Simulation summary

MS-B86bl predicts that RbKHgSb in P-6m2 has a formation enthalpy of -0.3 eV atom⁻¹. Experiment gives C5FeO5 (C2/c) a = 11.71, b = 6.8, c = 9.28 Å (X-ray diffraction, on the paper's own axes). HSE06+D3 gives C5FeO5 in C2/c (at 8 gigapascals) a lattice parameter a of 10.69 Å, a lattice parameter b of 6.132 Å, a unit-cell edge length c of 8.371 Å, a D_calc of 2.517 g/cm3, a mean nearest-neighbour distance of 1.196 Å and a shortest center-to-vertex distance in the Fe coordination polyhedron of 1.749 Å. PBEsol gives Ag2InSbSe4 in Cccm a DOS within ~0.4 eV of E_F of 0.252 states/eV per atom and an energy per atom referenced to the I-4m2 atomic arrangement of -9.455 meV atom⁻¹. PET-OMat-S (machine-learned potential) predicts that Zr4RuCo in I422 has a compression modulus of 118 GPa. r²SCAN predicts that CoFe7 in Fm-3m (at the lattice parameters of CoCu7) has a DOS within ~0.2 eV of E_F of 0.826 states/eV per atom, an electron spin polarization in an energy window around E_F of -72.83 % and a largest on-site spin moment of 2.875 μB. SevenNet-0 (machine-learned potential) predicts that Hf6RhIn2 in P-62m has a compression modulus of 102 GPa. LDA predicts that IrSeF in P3m1 (at the lattice parameters of IrSF) (remark: doubtful: it relaxed to a cell whose proportions differ from the given one's by over 8%) has a C44 of 63.90 GPa and a Poisson's ratio (Hill) of 0.369. MACE-MPA-0+D3(BJ) (machine-learned potential) gives ScHTeSe in Cmc21 (remark: doubtful: it relaxed to a cell whose proportions differ from the given one's by over 8%) a formation enthalpy of -0.9 eV atom⁻¹. r²SCAN-L gives Ga5In3N5As3 in Pm a DOS within ~0.4 eV of E_F of 0.196 states/eV per atom. MACE-MPA-0 (machine-learned potential) gives Mn5Ni in P63/mmc a compression modulus of 143 GPa. HSE06+D3(BJ) gives CH7Al3O in P-1 (on the lattice of CH7Ga3O) a calculated E_gap of 3.0 eV. PBEsol+DMFT predicts that TiNi6Ga in P4/mmm (at the lattice parameters of CoNi6Ga) has a largest long-lived d-shell local moment in the paramagnetic state of 0.110 μB, a max. d-shell μ_inst of 1.603 μB and an effective mass enhancement of 1.511.